Computed values

Measurements on CaMg2Bi2 (P-3m1) find a volume of 29.76 Å³/atom (diffraction). Within vdW-DF3-opt2, CaMg2Bi2 (P-3m1, trigonal) is found to have a volume of 29.7 Å³/atom.

ZrSnO4 (I41/a, tetragonal) was studied in MS-PBEl, where its volume equals 11.7 Å³/atom.

Y2SiS (R-3m, rhombohedral) was studied in HSE, where its volume equals 23.3 Å³/atom.

TaNb (P21/m, monoclinic) was studied in HSEsol, where its volume equals 17.6 Å³/atom.

Within GGA-PBEsol, PbSbO2F (P21/m, monoclinic) is found to have a volume of 18.1 Å³/atom.

Within SCAN+rVV10, B7N4P3 (I-4m2, tetragonal) is found to have a volume of 8.1 Å³/atom.

In3AlAs3P (R3m, rhombohedral) was studied in HSE, where its volume equals 26.3 Å³/atom.

NbRuP (F-43m) was studied in GGA-PBEsol, where its volume equals 16.1 Å³/atom.

Within PET-OMAD-S (machine-learned potential), Li3Sn (Fm-3m, cubic) (pressurized to 3 GPa) is found to have a volume of 15.8 Å³/atom.

Within GGA-PBEsol, AlGaTe5 (I-4, tetragonal) is found to have a volume of 30.3 Å³/atom.

YNiB2 (Amm2) (+0.75% uniaxial strain along [100]) was studied in CHGNet 0.3.0 (machine-learned potential), where its volume equals 13.7 Å³/atom.

Sc6O (P-31m) (at 1 GPa) was studied in optB88-vdW, where its volume equals 20.2 Å³/atom.

SrY2F8 (C2/m, monoclinic) (-1.5% strain applied along the [001] axis) was studied in rev-vdW-DF2, where its volume equals 13.3 Å³/atom.

Sn2Nb2O7 (C2/m, monoclinic) was studied in HSE, where its volume equals 14.5 Å³/atom.

Ag2SnH6 (P-3m1) was studied in OFR2, where its volume equals 13.1 Å³/atom.

MgNi2In (P4/mmm, tetragonal) was studied in PET-OMat-S (machine-learned potential), where its volume equals 14.7 Å³/atom.